Calculated properties

| Compound | Space group | System | Method | EA [eV] | measured |
|---|---|---|---|---|---|
| Si3H | - | 2D slab, F-terminated in place of the outermost H | WC | 5.76 | - |
| beta-Ga2O3 | C2/m | (100) surface, 11.9 Å film | PBEsol | 4.87 | electron affinity = 4 eV (single crystal, (100) face, photoemission spectroscopy) |
| ordered Sr0.5Ca0.5H2 | - | film, in (010) orientation,, ~14 Å thick, indexed on the ordered crystal's axes, outermost H replaced by Br | HSE06 | 2.24 | - |
| SiO2 | - | (010) film, about 9 Å thick, with Se for the outermost O | LDA | 5.33 | - |